Simulation summary

The (100) surface of Mg2ZnO3 in P21/m (15.3 Å film) was studied in PBE+U (remark: doubtful: it includes the strain energy of another functional's geometry), where its surface energy equals 2.57 J m-2.

Within DFT (PBE), a (10-10)-oriented hcp hafnium surface (10.9 Å thick film) is found to have a D(E) averaged from about 0.2 eV below to about 0.2 eV above EF of 1.260 states/eV per atom.

Within DFT (PBEsol), rhombohedral ordered Cd0.5Zn0.5Se in R3m is found to have a computed electronic band gap of 0.63 eV. As measured, Cd0.5Zn0.5Se (alloy, F-43m) has a band gap of 2.1 eV (experimental value quoted from Adachi's 2009 compilation).

A N-on-As substitution (NAs) in zinc-blende indium arsenide in F-43m (substituted fraction x = 1/16) was studied in rev-vdW-DF2, where its computed width of the largest electronic gap close to EF equals 0.236 eV and its computed energy separation between the highest filled and lowest empty states equals 0.000 eV. In the lab, undoped InAs (zincblende, F-43m) shows a band gap of 0.35 eV (300 K).

Within DFT-LDA, tetragonal magnesium mercury cadmium telluride (MgHgCd2Te4) in I-4 is found to have a mean atomic volume of 33.2 A^3/atom.

A 2D sheet of orthorhombic ordered W0.5Mo0.5Se2 in Pmma (2 ML) was studied in PBE+D3(BJ), where its electron affinity (EA) equals 3.87 eV.

A neutral As vacancy in NiAs2O4 in P42/mbc (28-atom cell) was studied in hybrid DFT (HSE06), where its computed width of the largest electronic gap close to EF equals 1.113 eV, its computed energy separation between the highest filled and lowest empty states equals 1.111 eV, its total magnetization of the cell equals 7 μB and its maximum site-projected spin moment equals 1.725 μB.

Within DFT (PBE), a (001)-oriented film of ordered NiGe0.5Si0.5 (approximately 12 Å thick, indexed in the ordered unit cell, with Sn on the outermost Ge sites) is found to have a workfunction of 4.29 eV.